crystal & symmetry & system & theory & remark & result & experiment \\
\hline
Ir3Rh & Pm-3m & - & DFT (LDA) & - & N(E) within ~0.2 eV of EF 1.046 states/eV per atom & - \\
AlNZr3 & Cmcm & lead incorporated on the zirconium sublattice (14-fold site), 5.56% Pb-doped & optB88-vdW & - & N(E) within ~0.4 eV of EF 0.619 states/eV per atom & - \\
IrPd2Zn5 (100) & I4/mmm & thickness t = 3.9 Å & BLYP & - & work function Φ 3.63 eV & - \\
HfIrCuAl & F-43m & (110) surface, 11.0 Å film & hybrid DFT (HSE06) & doubtful: it includes the strain energy of another functional's geometry & specific surface energy 1.77 J/m^2 & - \\
Co2RhSc3 & P4/mmm & - & MACE-MPA-0 (machine-learned potential) & - & mean atomic volume 15.8 A^3/atom & - \\
Ge4SSeTe2 & R3m & neutral Ge-on-Se antisite, 32-atom cell, from the pure elements & DFT (PBEsol) & doubtful & formation enthalpy 1.33 eV & - \\
AgAu3In4Sn4 & P-43m & - & DFT (r2SCAN) & - & mass per unit volume 9.186 g/cm^3; nearest-neighbor distance averaged over all atoms 2.882 Å; a-axis length 6.658 Å; average distance from Ag to its 8 nearest neighbors 2.888 Å; average distance from Au to its 8 nearest neighbors 2.881 Å & - \\
CN3NbW3 & Cm & antimony incorporated on the tungsten sublattice (next to 1 C and 5 N), 1 out of 9 & DFT (r2SCAN) & - & N(E) within ~0.4 eV of EF 0.340 states/eV per atom & - \\
O6Rh2Sr & P-31m & platinum incorporated on the rhodium sublattice, 1 out of 6 & DFT (r2SCAN) & - & N(E) within ~0.4 eV of EF 0.396 states/eV per atom; DOS spin polarization near EF -52.85 %; total magnetization of the cell 10.99 μ_B; maximum spin magnetic moment on a single atom 0.945 μ_B & - \\
imiterite (Ag2HgS2) & - & (010) surface plane, thickness t = 11.8 Å & HSE12s & doubtful: it includes the strain energy of another functional's geometry & specific surface energy 0.40 J/m^2 & - \\
CoInSe3Ti & P21/m & neutral interstitial indium, simulation box of 36 atoms & DFT (r2SCAN) & - & N(E) within ~0.4 eV of EF 0.293 states/eV per atom; DOS spin polarization near EF -23.36 %; total magnetization of the cell 9.153 μ_B; maximum spin magnetic moment on a single atom 1.610 μ_B & - \\
Hf2N4NbV (010) & Cm & thickness t = 4.7 Å & DFT (PBEsol) & - & specific surface energy 2.82 J/m^2 & - \\
AsS2 & P21 & silicon incorporated on the sulfur sublattice (site 1 of 8), 1 out of 16 & r2SCAN+D3(BJ) & - & energy of substitution 2.33 eV & - \\
Ir5Pd & P-3m1 & (10-10) surface, 7.0 Å film & DFT (PBEsol) & - & specific surface energy 2.99 J/m^2 & - \\
ordered MoS0.6Se1.4 & Cm & two-dimensional (2D) nanosheet, thickness 1 layer & HISS+SOC & doubtful & VBM depth below vacuum 5.98 eV & - \\
AgSe5Sn4 (110) & I4/m & thickness t = 13.0 Å & BEEF-vdW & - & work function Φ 4.72 eV & - \\
ordered Ta0.25Nb0.75Co2 & Imm2 & - & DFT (r2SCAN) & doubtful & TaCo2–NbCo2 mixing energy (P63/mmc endmembers as reference) 0.358 meV per atom & - \\
RuV8 & I4/mmm & - & hybrid DFT (HSE06) & - & N(E) within ~0.4 eV of EF 0.931 states/eV per atom & - \\
Ge6Ta2Ti & C222 & - & PET-OMAD-S (machine-learned potential) & - & isotropic shear modulus μ (Hill approximation) 99.73 GPa; E_Hill 243.4 GPa; ν_VRH 0.220; longitudinal wave velocity of the polycrystalline aggregate 5.288 km s⁻¹; aggregate shear-wave velocity VS 3.167 km s⁻¹; Debye temperature from elastic constants 416.7 K & - \\
Ca2OsInO6 & P21/c & Ga substituting for In, 1 in 4 & hybrid DFT (HSE06) & not the ground state & a-axis length 5.451 Å; lattice constant b 5.631 Å; c 9.498 Å; mean dopant-site bond length (CN = 6) 2.035 Å; volume change per atom -1.958 % & - \\
Ir7La3Rh2 & C2/m & palladium incorporated on the rhodium sublattice, 1 out of 6 & r2SCAN+rVV10 & - & N(E) within ~0.4 eV of EF 0.806 states/eV per atom & - \\
ordered GaP0.25As0.5Sb0.25 & I-4 & - & evGW@r2SCAN & - & calculated energy gap 1.42 eV & - \\
Hf2Te6V & C2/m & two-dimensional (2D) nanosheet, 2-layer stack & HSE06+D3(BJ) & - & DOS spin polarization near EF 18.64 %; maximum spin magnetic moment on a single atom 2.000 μ_B & - \\
InMg5Rh4 (110) & P4/mmm & thickness t = 6.6 Å & HISS & doubtful & N(E) within ~0.2 eV of EF 0.464 states/eV per atom & - \\
GeLa6Se5 & C2/m & - & DFT (PBEsol) & - & Debye temperature from elastic constants 264.9 K & - \\
Ba2Bi2Sn & P4/mbm & - & optB88-vdW & - & N(E) within ~0.4 eV of EF 0.492 states/eV per atom & - \\
GeO & Pmn21 & sheet, 4 layers & DFT (LDA) & - & calculated energy gap 1.29 eV & - \\
O7Sr2V2 & C2/m & titanium incorporated on the vanadium sublattice, 1 out of 6 & hybrid DFT (HSE06) & - & calculated widest DOS gap near the Fermi level EF 3.108 eV; calculated energy gap between occupied and unoccupied states 1.831 eV; total magnetization of the cell 1 μ_B; maximum spin magnetic moment on a single atom 0.480 μ_B & undoped O7Sr2V2 (P-1): band gap 2.97 eV (powder, UV-visible absorption edge) \\
CaCuO2 & P4/mmm & Cd substituting for Cu, 1 in 8 & r2SCAN+SOC & - & energy of substitution 0.42 eV & - \\
As2Be & P21/c & neutral interstitial arsenic, As-rich case, periodic cell with 48 atoms & r2SCAN+rVV10 & doubtful: it includes the strain energy of another functional's geometry & formation enthalpy 2.55 eV & - \\
Co4Ge6Ti (100) & I-42m & thickness t = 9.1 Å & DFT (PBEsol) & - & N(E) within ~0.2 eV of EF 0.743 states/eV per atom; DOS spin polarization near EF -14.29 %; maximum spin magnetic moment on a single atom 0.771 μ_B & - \\
BiO4Y & C2/c & - & vdW-DF3-opt2 & - & average electron effective mass 0.33 m₀ & - \\